With r2SCAN+rVV10, we obtain for SnGe2C (P3m1) a V/N of 18 A^3/atom.
With DFT (PBE), we obtain for BaSrHfTiO6 (Cm) (+2% uniaxial strain along [001]) a V/N of 14 A^3/atom.
With SevenNet-l3i5 (machine-learned potential), we obtain for K2SeBr6 (potassium hexabromoselenate) (Fm-3m) a V/N of 34 A^3/atom. When K2SeBr6 (Fm-3m) is measured, the volume is 30.91 Å³/atom (diffraction).
With PET-OMat-S (machine-learned potential), we obtain for Y2Si2O7 (yttrium disilicate) (P21/m) (+1% [100] uniaxial strain) a V/N of 13 A^3/atom. In experiments on unstrained Y2Si2O7 (P21/m), the volume is 12.79 Å³/atom (diffraction).